DFT results

- CdInGaSe4 (space group I-4): DFT-PBE atomic volume 28 Å³/atom
- Mg4TeSe3 (space group P-43m), Cl substituting for Se, 1 in 12: HSE06+D3(BJ) (remark: doubtful) net μ_spin per cell 1 μB
- TaNbCS (space group Imm2): MACE-MPA-0 (machine-learned potential) lowest ω_opt(Γ) (< 0 if imaginary) 93.73 1/cm
- BiSb₃Te₆ (space group Cm), neutral O in an interstitial position, 30-atom cell, from the pure elements: PBE+D3(BJ) (remark: doubtful) energy of formation -0.8 eV
- orthorhombic NiGe (space group Pnma): MACE-MPA-0 (machine-learned potential) atomic volume 14 Å³/atom; vs observed: volume 13.40 Å³/atom (diffraction)
- KNa₃I₄ (space group Pm-3m), S at the I position (next to 6 Na), 1 in 16: DFT (LDA) calculated largest energy gap near the Fermi level 3.326 eV, calculated HOMO-LUMO energy gap ΔEHL 0.000 eV
- In₃P₂As (space group Imm2), (100) facet, 4.2 Å film: r2SCAN+D4 (remark: doubtful: it includes the strain energy of another functional's geometry) surface energy 0.6 J m-2
- TaNbAsP (space group Imm2): PET-OMAD-S (machine-learned potential) bulk modulus B0 177 GPa
- Pd₄Se₅S₃ (space group R3): DFT-PBE ΔHf -0.2 eV/atom
- TaWS₄ (space group P-6m2), neutral W vacancy, 24-atom cell: DFT (LDA) DOS near EF (about ±0.4 eV) 0.643 states/eV per atom
- CdTa₂O₆ (cadmium metatantalate) (space group C2/m): optB88-vdW electron band mass 0.90 m₀
- NaNO2 (space group Imm2), C substituting for N, 1 in 8: DFT-PBE (remark: doubtful: it includes the strain energy of another functional's geometry) energy of substitution -0.8 eV
- rock-salt gadolinium monosulfide: DFT-PBEsol (remark: not the ground state) unit-cell parameter a 5.524 Å, crystal density 7.462 g cm⁻³, mean nearest-neighbour (NN) spacing 2.762 Å, shortest interatomic contact 2.762 Å; vs observed: a = 5.56 Å (NaCl structure), density 7.26 g/cm³ (cubic)
- Na4OBr2 (space group I4/mmm), (001) surface, 21.8 Å film: DFT (LDA) surface energy 0.2 J m-2
- YInSc₄Ga₂N₈ (space group C222): DFT-PBE ΔHf -1.0 eV/atom
- Si2GeC (space group P-4m2): DFT-PBE atomic volume 15 Å³/atom
- MgO (magnesium oxide), (110) facet, 16.5 Å film: PBE+D3(BJ) electron affinity 2.6 eV; vs observed: MgO (Fm-3m): electron affinity 0.85 eV
- Cd₄S₃Se (space group P3m1), neutral native S interstitial, 32-atom cell, from the pure elements: MACE-MPA-0 (machine-learned potential) energy of formation 1.4 eV
- ZrO2, (101) film, about 15 Å thick, with S for the outermost O: DFT-PBE ionization potential (IP) 7.2 eV
- Zr₃VN₄ (space group Cmmm): MACE-MPA-0 (machine-learned potential) Voigt–Reuss–Hill shear modulus 112.3 GPa, Hill Young's modulus EH 286.5 GPa, maximum zone-centre phonon frequency ω_max of the modelled cell 490.1 1/cm, Poisson's ratio (Hill) 0.276, polycrystalline P-wave velocity 7.249 km s⁻¹, transverse acoustic velocity vT in polycrystalline form 4.033 km s⁻¹
- GeSnO₄ (space group P2₁/c), (001) facet, 7.7 Å film: HSE06@PBE electron affinity 5.8 eV
- InTe (indium monotelluride) (space group R3m), ultrathin sheet, 1 layer: r2SCAN+D3(BJ) (remark: doubtful: it includes the strain energy of another functional's geometry) ΔHf -0.4 eV/atom
- In3NPAs (space group P3m1), (11-20) surface, 8.0 Å film: MACE-MPA-0 (machine-learned potential) surface energy 0.3 J m-2
- ZrTi₂GeO₈ (space group Pm), neutral Ge antisite on the Ti site (site 2 of 2), 24-atom cell, from the pure elements: DFT-PBE energy of formation 4.9 eV